According to revPBE+D3, red bronze Mo<sub>3</sub>KO<sub>9</sub> has a theoretical energy band gap of 0.66 eV.
According to PBE0, KPb2Cl5 in P21/c (remark: it relaxed far from the starting structure) has a theoretical energy band gap of 5.35 eV. As measured, KPb2Cl5 (P21/c) has a band gap of 4.79 eV (monoclinic).
According to HSEsol, filled skutterudite CeFe4P12 in Im-3 has a theoretical energy band gap of 0.00 eV. In experiments on it, the optical gap is 0.23 eV (filled skutterudite, optical).
At the DD-r2SCANH with spin-orbit coupling level, Ba<sub>4</sub>Ge<sub>3</sub>S<sub>9</sub>Cl<sub>2</sub> in P6<sub>3</sub> (after r2SCAN+rVV10 structural relaxation) shows a theoretical energy band gap of 4.58 eV. Measurements on Ba4Ge3S9Cl2 (P63) find a band gap of 2.91 eV (hexagonal).
At the r2SCAN0 level, LiClO4 in Pnma shows a theoretical energy band gap of 9.93 eV.
According to DFT-HSE06, CdNa<sub>2</sub>Ge<sub>2</sub>Se<sub>6</sub> in Cc has a theoretical energy band gap of 2.47 eV.
At the DFT-r2SCAN level, X2-Y2SiO5 in C2/c shows a theoretical energy band gap of 5.46 eV. When it is measured, the optical gap is 6.69 eV (8 K).
At the HSE06, corrected for spin-orbit coupling level, 1T-platinum disulfide (remark: it relaxed far from the starting structure) shows a theoretical energy band gap of 2.37 eV. When it is measured, the band gap is 0.95 eV (layer-type structure).
According to HSEsol, β-gallium(II) sulfide in P6<sub>3</sub>/mmc has a theoretical energy band gap of 2.51 eV. Experiment gives it a band gap of 2.5 eV.
At the PBE0 level, nickel niobate in Pbcn (cell and ions relaxed in r2SCAN+U) shows a theoretical energy band gap of 4.91 eV. In experiments on NiNb2O6 (Pbcn), the band gap is 2.2 eV (columbite-type orthorhombic).
According to G0W0@r2SCAN, plus r2SCAN's shift by spin-orbit coupling, marcasite-type osmium diantimonide (r2SCAN-optimized structure) has a theoretical energy band gap of 0.73 eV. In experiments on OsSb2 (Pnnm), the band gap is 0.21 eV (powder, 298 K, diffuse reflectance).
At the BLYP level, Bi2O2Se in I4/mmm shows a theoretical energy band gap of 0.30 eV.
According to CAM-B3LYP, Pb<sub>2</sub>RbBr<sub>5</sub> in I4/mcm (after r2SCAN+rVV10 structural relaxation) has a theoretical energy band gap of 6.45 eV. As measured, it has an optical gap of 3.42 eV (polarized optical absorption edge).
According to r2SCAN0, chalcopyrite zinc silicon phosphide has a theoretical energy band gap of 2.78 eV. In the lab, it shows a band gap of 2.1 eV (chalcopyrite).
At the CAM-B3LYP level, lithium metasilicate in Cmc2<sub>1</sub> (r2SCAN-optimized structure) shows a theoretical energy band gap of 10.49 eV.
At the r2SCAN0 level, antifluorite sodium telluride shows a theoretical energy band gap of 3.85 eV.
According to B3LYP, B1 strontium selenide (after r2SCAN+rVV10 structural relaxation) has a theoretical energy band gap of 3.57 eV. As measured, it has a band gap of 3.81 eV (NaCl type, single crystal, 2 K, indirect, X conduction band to Gamma valence band).
According to AM05, rock salt ytterbium monoselenide in Fm-3m has a theoretical energy band gap of 0.00 eV. Experiment gives it a band gap of 1.35 eV (lower end of a quoted experimental range).
At the LAK level, tetragonal K$_2$ZnSn$_2$Se$_6$ in P4/ncc (at the r2SCAN+rVV10 geometry) shows a theoretical energy band gap of 2.18 eV. When K2ZnSn2Se6 (tetragonal) is measured, the band gap is 1.71 eV.
According to an optimally tuned hybrid with spin-orbit coupling, tetragonal thallium monosulfide in I4/mcm (after r2SCAN+rVV10 structural relaxation) has a theoretical energy band gap of 1.09 eV. Experimentally, it has a band gap of 0.9 eV.
According to optB88-vdW, monazite europium phosphate has a theoretical energy band gap of 0.00 eV.
According to PBE0, Ga4SnSe7 in Pc (on the r2SCAN+rVV10 structure) has a theoretical energy band gap of 3.26 eV. In the lab, it shows a band gap of 2.55 eV.
At the DFT-HSE06 level, rhodium triantimonide in Im-3 (r2SCAN-optimized structure) shows a theoretical energy band gap of 0.45 eV.
According to TASK, monazite lanthanum phosphate (r2SCAN-optimized structure) has a theoretical energy band gap of 6.04 eV. Measurements on LaPO4 (P21/c) find an optical gap of 8.0 eV (host exciton creation energy near 10 K).
According to optB86b-vdW, spinel cadmium chromium selenide has a theoretical energy band gap of 0.31 eV. In the lab, CdCr2Se4 (Fd-3m) shows an optical gap of 1.32 eV (spinel, absorption edge).
According to BEEF-vdW, Ca2Ge in Pnma has a theoretical energy band gap of 0.40 eV.
At the G0W0@PBE level, CdTm<sub>2</sub>S<sub>4</sub> in Fd-3m (r2SCAN-optimized structure) (remark: 4f levels left out) shows a theoretical energy band gap of 2.45 eV. Experimentally, it has a band gap of 2.4 eV (spinel).
At the HSEsol level, barium nickel tantalate in P-3m1 shows a theoretical energy band gap of 4.83 eV.
According to r2SCANh, double perovskite lanthanum magnesium titanate has a theoretical energy band gap of 4.64 eV.
At the DFT-HSE06 level, Os2Si3 in Pbcn shows a theoretical energy band gap of 1.51 eV. When it is measured, the band gap is 2.3 eV (Ru2Si3 type, orthorhombic, 300 K, direct).
According to QSGW, Hg<sub>3</sub>Cs<sub>2</sub>S<sub>4</sub> in Ibam (after r2SCAN+rVV10 structural relaxation) has a theoretical energy band gap of 3.82 eV. As measured, Hg3Cs2S4 (Ibam) has a band gap of 2.81 eV (direct).
At the BEEF-vdW level, Pb7Bi4Se13 in C2/m shows a theoretical energy band gap of 0.74 eV. Experiment gives it a band gap of 0.29 eV (monoclinic).